DFT results

Crystal & Symmetry & Case & measured & Theory & Result \\
\hline
GdTiTaO$_6$ (gadolinium titanium tantalate) & P312, No. 149 & - & - & DFT-HSE06 & volume 13 Å³/atom \\
Zr3Si2 & P4/mbm & (221) surface & - & DFT-r2SCAN & surface energy 2.1 J/m2 \\
Y$_2$HgO$_4$ & C2/m, No. 12 & - & - & DFT-r2SCAN & bulk modulus 122 GPa \\
Mg3Ga2Se6 & C2 & - & - & DFT-HSE06 & calculated least direct gap 2.53 eV \\
TaNb$_3$V$_4$O$_{20}$ & Pm, No. 6 & - & - & DFT-r2SCAN & net magnetic moment 0.0 μB/atom \\
wolframite-type manganese molybdate & - & - & MnMoO4 (C2/m): volume = 14.23 Å³/atom (diffraction) & DFT-HSE06 & volume 11 Å³/atom \\
Ca2ZnN2 & I4/mmm & - & - & DFT-r2SCAN & lattice thermal conductivity in its best direction at 300 K by the Boltzmann equation in r2SCAN 14.93 W/(m K); rise in the lattice thermal conductivity in r2SCAN at 300 K with one isotope of each element 7.1 % \\
Sr4BiI5 & C2/m & - & - & r2SCAN+rVV10 & volume 44 Å³/atom \\
Sr2Zr7O16 & R-3 & temperature: 300, mass of: Zr, mass: 178.5 & - & Boltzmann equation in r2SCAN, with Zr's mass set to 178.5 & mean lattice thermal conductivity at 300 K by the Boltzmann equation in r2SCAN, with one element's mass changed 5.68 W/(m K); lattice thermal conductivity in its best direction at 300 K by the Boltzmann equation in r2SCAN, with one element's mass changed 6.27 W/(m K); lattice thermal conductivity in its worst direction at 300 K by the Boltzmann equation in r2SCAN, with one element's mass changed 5.39 W/(m K); ratio of the best direction's lattice thermal conductivity to the worst's at 300 K by the Boltzmann equation in r2SCAN, with one element's mass changed 1.16; mean lattice thermal conductivity with one isotope of each element at 300 K by the Boltzmann equation in r2SCAN, with one element's mass changed 5.73 W/(m K); mean width of the phonons, as a share of their frequency, at 300 K by the Boltzmann equation in r2SCAN, with one element's mass changed 2.35 % \\
Ti$_2$V$_3$C$_5$ & C2/m, No. 12 & - & - & isotropic Eliashberg theory in PBEsol & superconducting temperature by isotropic Eliashberg theory 6.9 K \\
TaNi$_4$Al$_3$ & R$\bar{3}$m, No. 166 & - & - & DFT-r2SCAN & net magnetic moment 0.0 μB/atom \\
Ac$_2$MnO$_5$ & Pnma, No. 62 & - & - & DFT-HSE06 & calculated band gap 3.9 eV \\